Calculated properties

We ran GW (G₀W₀@HSE06) on Ga2Al2P3Sb in R3m (+6.75% shear strain between [0001] and [1-100]) and found that its calculated direct gap E_g,dir is 1.292 eV. When CsNa2BiBr6 in R3 (-2.4% isotropic strain within the (0001) plane) is calculated with r2SCAN, the cell parameter a is 7.482 angstrom, the c is 21.39 angstrom, the ρ is 4.167 g/cc, the average distance from each atom to its closest neighbor is 2.951 angstrom, the shortest center-to-vertex distance in the Na coordination polyhedron is 2.922 angstrom and the first-shell Na bond distance (max.) is 3.051 angstrom. When Au2AgPd2Sn in P-4m2 (at the lattice parameters of Au2AgIn2Sn) is calculated with LDA, the density of states within about 0.2 eV of the Fermi energy is 0.484 states/eV per atom. We ran r2SCAN on BaY2O2 in I4/mmm and found that its E_form is -2.52 eV/atom. When Ti2VRh9 in P-3m1 is calculated with MS-PBEl, the volume is 13.8 Å³ per atom. We ran r2SCAN on Mg2Zn2SSe3 in P3m1 (+2% uniaxial strain along [11-20]) (remark: without LO-TO splitting) and found that its maximum zone-center phonon frequency (no LO-TO splitting) is 370 1/cm. We ran r2SCAN+D3(BJ) on ordered Cd0.25Zn0.75Se in R3m (+2.4% isotropic strain within the (11-20) plane) and found that its total energy per atom referenced to zero strain is 9.633 meV atom⁻¹ and its avg. in-plane stress (+ = tension) is 2.670 GPa. In experiments on MgZnO2 (alloy, P63mc), the band gap is 4.5 eV (film). We ran M11 on MgZnO2 in Pmmn (at 8 GPa) and found that its calculated direct gap E_g,dir is 11.65 eV.